According to r2SCAN meta-GGA, the beta-sodium disulfide (112̄0) surface (film 8.9 angstroms in thickness) has a computed band gap of 1.79 eV.
According to DFT (PBEsol), MgO (Fm-3m) has a computed band gap of 4.62 eV. As measured, it has a band gap of 8.0 eV (probably optical gap).
At the HSE06@PBE level, the (001) surface of CaI2 (Pnnm) (6.8 Å film) shows a computed band gap of 4.49 eV. As measured, bulk CaI2 (P-3m1) has a band gap of 6.0 eV.
According to HSE03, the BrCl₃Mg₂ (112̄0) surface (P6̄m2) (film 10.8 angstroms in thickness) has a computed band gap of 4.00 eV.
According to r2SCAN meta-GGA, the (100) surface of NbO2 (C2/m) (6.1 Å film) has a computed band gap of 0.00 eV. When bulk NbO2 (I41/a) is measured, the band gap is 0.88 eV.
At the HSE06@PBE level, Pb₇S₆Se (C2/m) shows a computed band gap of 0.78 eV.
According to PBE+D3(BJ), the wurtzite magnesium telluride (101̄0) surface (film 4.0 angstroms in thickness) has a computed band gap of 3.00 eV. Experiment gives bulk MgTe (β, wurtzite, P63mc) a band gap of 3.49 eV (direct).
According to HSE06@PBE, Cs2PbCdBr5Cl (Pmmm) has a computed band gap of 1.38 eV.
At the DFT (PBE) level, the PbSi₂ (112̄0) surface (P3m1) (film 6.3 angstroms in thickness) shows a computed band gap of 0.00 eV.
According to DFT-LDA, a sheet of WAsBr (P63mc) (1 layer) has a computed band gap of 0.71 eV.
At the HSE06@PBE level, Al₂Ga₃InN₆ (Cm) shows a computed band gap of 2.93 eV.
At the r2SCAN+rVV10 level, the zinc blende aluminum nitride (110) surface (film 6.2 angstroms in thickness) shows a computed band gap of 2.96 eV. When bulk AlN (zincblende, F-43m) is measured, the band gap is 5.34 eV.
According to DFT (PBE), Ru₂ScTa (Fm3̄m) has a computed band gap of 0.00 eV.
At the rev-vdW-DF2 level, a two-dimensional (2D) nanosheet of Hf₂S₆Ti (C2/m) (1-layer slab) shows a computed band gap of 0.58 eV.
At the DFT (PBEsol) level, the AuGa (010) surface (Pnma) (film 7.5 angstroms in thickness) shows a computed band gap of 0.00 eV. Experimentally, bulk AuGa (Pnma) has a band gap of 0 eV (a metal, no gap).
At the revPBE level, the cobalt aluminide (101̄0) surface (R3̄m) (film 5.4 angstroms in thickness) shows a computed band gap of 0.00 eV. Experiment gives bulk CoAl (Pm-3m) a band gap of 0 eV (metallic, no gap).